{"compound": "Bi4S3Te3", "space_group": "C2/m", "system": "sheet, 1 layer", "method": "DFT (LDA)", "remark": "doubtful: it includes the strain energy of another functional's geometry", "ΔH_f [eV per atom]": -0.3}
{"compound": "WPtNi", "space_group": "Imm2", "method": "DFT-PBE", "remark": "doubtful: it includes the strain energy of another functional's geometry", "ΔH_f [eV per atom]": -0.2}
{"compound": "spinel zinc gallate", "space_group": "Fd-3m", "method": "DFT-PBEsol", "ΔH_f [eV per atom]": -1.9}
{"compound": "InGaP2 (indium gallium phosphide)", "space_group": "Pmn21", "method": "DFT-PBEsol", "ΔH_f [eV per atom]": -0.3}
{"compound": "Cs2HfCl6", "space_group": "Fm-3m", "method": "SevenNet-l3i5 (machine-learned potential)", "ΔH_f [eV per atom]": -2.1}
{"compound": "Sc2GaAl3N6 (scandium gallium aluminum nitride)", "space_group": "C2/m", "method": "DFT-r2SCAN", "remark": "doubtful: it includes the strain energy of another functional's geometry", "ΔH_f [eV per atom]": -1.4}
{"compound": "Y3Sc2InN6 (yttrium scandium indium nitride)", "space_group": "P3m1", "method": "PET-OMat-S+D3(BJ) (machine-learned potential)", "ΔH_f [eV per atom]": -1.6}
{"compound": "Mg4ZnO5 (magnesium zinc oxide)", "space_group": "C2/m", "method": "DFT-PBE", "remark": "doubtful: it includes the strain energy of another functional's geometry", "ΔH_f [eV per atom]": -2.4}
{"compound": "Sn2SiGe3N8", "space_group": "Pm", "method": "PET-MAD-S 1.6 (machine-learned potential)", "ΔH_f [eV per atom]": -0.1}
{"compound": "In-Au-Bi compound InAu2Bi", "space_group": "P-6m2", "method": "DFT-PBE", "remark": "doubtful: it includes the strain energy of another functional's geometry", "ΔH_f [eV per atom]": -0.1}
{"compound": "PbCaH4 (lead calcium hydride)", "space_group": "Pmn21", "method": "PET-OMAD-S (machine-learned potential)", "ΔH_f [eV per atom]": -0.1}
{"compound": "ScMgAlO4", "space_group": "Imma", "method": "DFT-PBEsol", "remark": "doubtful: it includes the strain energy of another functional's geometry", "ΔH_f [eV per atom]": -3.1}
{"compound": "Al6P3SbAs2", "space_group": "C2", "method": "PET-MAD-S 1.6 (machine-learned potential)", "ΔH_f [eV per atom]": -0.6}
{"compound": "Lu4MgHgS8 (lutetium magnesium mercury sulfide)", "space_group": "F-43m", "method": "SevenNet-l3i5 (machine-learned potential)", "ΔH_f [eV per atom]": -1.7}
{"compound": "Mg3CdO4 (magnesium cadmium oxide)", "space_group": "P-43m", "method": "DFT-PBEsol", "ΔH_f [eV per atom]": -2.3}
{"compound": "LaCo2Ni2Zn", "space_group": "Ama2", "method": "DFT-PBE", "remark": "doubtful: it includes the strain energy of another functional's geometry", "ΔH_f [eV per atom]": -0.1}
{"compound": "PbZnO2 (lead zinc oxide)", "space_group": "P21/m", "method": "MACE-MPA-0+D3(BJ) (machine-learned potential)", "ΔH_f [eV per atom]": -1.3}
{"compound": "In-Al-Bi compound InAlBi2", "space_group": "R-3m", "method": "PET-MAD-S 1.6 (machine-learned potential)", "ΔH_f [eV per atom]": 0.1}
{"compound": "TiSi2-type titanium digermanide", "method": "optB88-vdW", "remark": "doubtful: it includes the strain energy of another functional's geometry", "ΔH_f [eV per atom]": -0.3}
{"compound": "LiI", "space_group": "Fm-3m", "method": "PET-MAD-S 1.6+D3(BJ) (machine-learned potential)", "ΔH_f [eV per atom]": -1.6, "experiment": "formation enthalpy -270.3 kJ/mol (cubic, 298 K)"}
{"compound": "Zr3Hf5C2N6", "space_group": "Pm", "method": "PET-OMAD-S (machine-learned potential)", "ΔH_f [eV per atom]": -1.7}
{"compound": "ThGe2 (thorium digermanide)", "space_group": "Cmcm", "method": "DFT-r2SCAN", "ΔH_f [eV per atom]": -0.7}
{"compound": "Cu2SeO5", "space_group": "C2/m", "method": "MACE-MPA-0 (machine-learned potential)", "ΔH_f [eV per atom]": -0.7}
{"compound": "ZrSnTe4 (zirconium tin telluride)", "space_group": "P2/m", "system": "2D sheet, thickness 1 layer", "method": "DFT-PBE", "remark": "doubtful: it includes the strain energy of another functional's geometry", "ΔH_f [eV per atom]": -0.5}
{"compound": "YAgW2O8 (yttrium silver tungsten oxide)", "space_group": "C2/m", "method": "DFT-PBE", "remark": "doubtful: it includes the strain energy of another functional's geometry", "ΔH_f [eV per atom]": -2.2}
{"compound": "WSiC2", "space_group": "P63mc", "method": "DFT-r2SCAN", "remark": "doubtful: it includes the strain energy of another functional's geometry", "ΔH_f [eV per atom]": 0.3}
{"compound": "β-tridymite silica", "space_group": "P63/mmc", "method": "DFT (LDA)", "ΔH_f [eV per atom]": -3.1, "experiment": "SiO2 (P3221): formation enthalpy -910.6 kJ/mol (298.15 K, CODATA key value)"}
{"compound": "fluorite-type platinum dialuminide", "space_group": "Fm-3m", "method": "PET-OMAD-S (machine-learned potential)", "ΔH_f [eV per atom]": -0.9, "experiment": "formation enthalpy -252 kJ/mol (quoted from the de Boer and Pretorius compilations)"}
{"compound": "Bi2O2Se (bismuth oxyselenide)", "space_group": "I4/mmm", "method": "DFT-PBE", "ΔH_f [eV per atom]": -1.0, "experiment": "formation enthalpy -437.7 kJ/mol (298 K, temperature dependence of measured decomposition pressure)"}
{"compound": "W2SSe2Te", "space_group": "Cm", "method": "DFT (LDA)", "remark": "doubtful: it includes the strain energy of another functional's geometry", "ΔH_f [eV per atom]": -0.6}
{"compound": "AlZr2C MAX phase", "space_group": "P63/mmc", "method": "PET-MAD-S 1.6 (machine-learned potential)", "ΔH_f [eV per atom]": -0.8}
{"compound": "In2TeSe", "space_group": "Cm", "system": "2D sheet, thickness 1 layer", "method": "PET-MAD-S 1.6+D3(BJ) (machine-learned potential)", "ΔH_f [eV per atom]": -0.5}